{"formula": "LiHSe", "sg": "Cc, No. 9", "xc": "PET-OMat-S (machine-learned potential)", "remark": "without LO-TO splitting", "highest-frequency Γ mode without LO–TO splitting [cm^-1]": 2297}
{"formula": "Ta3WCo2", "sg": "Fmm2, No. 42", "case": "biaxially strained by +0.75% in the (001) plane", "xc": "MACE-MPA-0 (machine-learned potential)", "remark": "without LO-TO splitting", "highest-frequency Γ mode without LO–TO splitting [cm^-1]": 218}
{"formula": "Rb6Au2IBr3", "sg": "C2", "case": "on the lattice of Cs6Au2IBr3", "xc": "DFT (r2SCAN)", "remark": "without LO-TO splitting", "highest-frequency Γ mode without LO–TO splitting [cm^-1]": 75}
{"formula": "BaCuSi2P3", "sg": "P21/m", "xc": "DFT (PBEsol)", "remark": "without LO-TO splitting", "highest-frequency Γ mode without LO–TO splitting [cm^-1]": 511}
{"formula": "Heusler MgNi2In", "sg": "Fm-3m, No. 225", "xc": "DFT (PBEsol)", "remark": "without LO-TO splitting", "highest-frequency Γ mode without LO–TO splitting [cm^-1]": 287}
{"formula": "LiBiTi2O6", "sg": "P4mm", "xc": "DFT (r2SCAN)", "remark": "without LO-TO splitting", "highest-frequency Γ mode without LO–TO splitting [cm^-1]": 808}
{"formula": "InTeS", "sg": "Cmcm, No. 63", "case": "P = 4.5 GPa", "xc": "PET-OMAD-S (machine-learned potential)", "remark": "without LO-TO splitting", "highest-frequency Γ mode without LO–TO splitting [cm^-1]": 256}
{"formula": "Hf2ZrInC", "sg": "P4/mmm", "case": "on the lattice of Hf2TiInC", "xc": "hybrid DFT (HSE06)", "remark": "without LO-TO splitting", "highest-frequency Γ mode without LO–TO splitting [cm^-1]": 812}
{"formula": "Nb4Pt", "sg": "Fmmm, No. 69", "case": "using the Nb4Ni cell parameters", "xc": "DFT (r2SCAN)", "remark": "without LO-TO splitting", "highest-frequency Γ mode without LO–TO splitting [cm^-1]": 234}
{"formula": "LaVO4", "sg": "I41/a, No. 88", "case": "C2/c starting geometry", "xc": "DFT (PBEsol)", "remark": "without LO-TO splitting", "highest-frequency Γ mode without LO–TO splitting [cm^-1]": 833, "experiment": "LaVO4 (monazite, P21/c): highest zone-centre phonon 881 cm⁻¹ (infrared)"}
{"formula": "Ba6NaCd2In3", "sg": "Immm, No. 71", "case": "biaxially strained by -1% in the (010) plane", "xc": "PET-OMAD-S (machine-learned potential)", "remark": "without LO-TO splitting", "highest-frequency Γ mode without LO–TO splitting [cm^-1]": 117}
{"formula": "GeTi3O8", "sg": "P2/m, No. 10", "xc": "DFT (r2SCAN)", "remark": "without LO-TO splitting", "highest-frequency Γ mode without LO–TO splitting [cm^-1]": 825}
{"formula": "LaPtI", "sg": "P-3m1, No. 164", "case": "biaxially strained by +1.5% in the (0001) plane", "xc": "r²SCAN+D3(BJ)", "remark": "without LO-TO splitting", "highest-frequency Γ mode without LO–TO splitting [cm^-1]": 165}
{"formula": "NbZnPt2", "sg": "P4/mmm, No. 123", "xc": "DFT (r2SCAN)", "remark": "without LO-TO splitting", "highest-frequency Γ mode without LO–TO splitting [cm^-1]": 217}
{"formula": "BaHBrCl", "sg": "Pm", "xc": "DFT (r2SCAN)", "remark": "without LO-TO splitting", "highest-frequency Γ mode without LO–TO splitting [cm^-1]": 4379}
{"formula": "Cd2Zn2S3Te", "sg": "R3m, No. 160", "case": "biaxially strained by -1% in the (0001) plane", "xc": "SG4", "remark": "without LO-TO splitting", "highest-frequency Γ mode without LO–TO splitting [cm^-1]": 329}
{"formula": "chalcopyrite-type ZnGeP2", "case": "-1.5% (001) biaxial strain, out-of-plane dimension fixed", "xc": "DFT (PBEsol)", "remark": "without LO-TO splitting", "highest-frequency Γ mode without LO–TO splitting [cm^-1]": 402, "experiment": "unstrained ZnGeP2 (I-42d): highest zone-centre phonon 399 cm⁻¹ (optical phonon spectroscopy)"}
{"formula": "Na3Ba2CaP2As", "sg": "Amm2", "xc": "DFT (r2SCAN)", "remark": "without LO-TO splitting", "highest-frequency Γ mode without LO–TO splitting [cm^-1]": 228}
{"formula": "LaIr2B2N", "sg": "I4/mmm, No. 139", "case": "+1.6% strain along [001], no Poisson relaxation", "xc": "DFT (PBEsol)", "remark": "without LO-TO splitting", "highest-frequency Γ mode without LO–TO splitting [cm^-1]": 1058}
{"formula": "ScRh2In", "sg": "Fm-3m, No. 225", "xc": "DFT (PBEsol)", "remark": "without LO-TO splitting", "highest-frequency Γ mode without LO–TO splitting [cm^-1]": 234}
{"formula": "Sc2InN3", "sg": "Immm, No. 71", "case": "P = 15 GPa", "xc": "BEEF-vdW", "remark": "without LO-TO splitting", "highest-frequency Γ mode without LO–TO splitting [cm^-1]": 587}
{"formula": "Al2PSb", "sg": "Pmc21, No. 26", "case": "biaxially strained by +1% in the (001) plane", "xc": "DFT (r2SCAN)", "remark": "without LO-TO splitting", "highest-frequency Γ mode without LO–TO splitting [cm^-1]": 415}
{"formula": "Ba2GeSe4", "sg": "Ama2, No. 40", "case": "biaxially strained by -0.8% in the (001) plane", "xc": "DFT (r2SCAN)", "remark": "without LO-TO splitting", "highest-frequency Γ mode without LO–TO splitting [cm^-1]": 279}
{"formula": "CaCuNiGa2", "sg": "I-4m2", "xc": "DFT (PBEsol)", "remark": "without LO-TO splitting", "highest-frequency Γ mode without LO–TO splitting [cm^-1]": 242}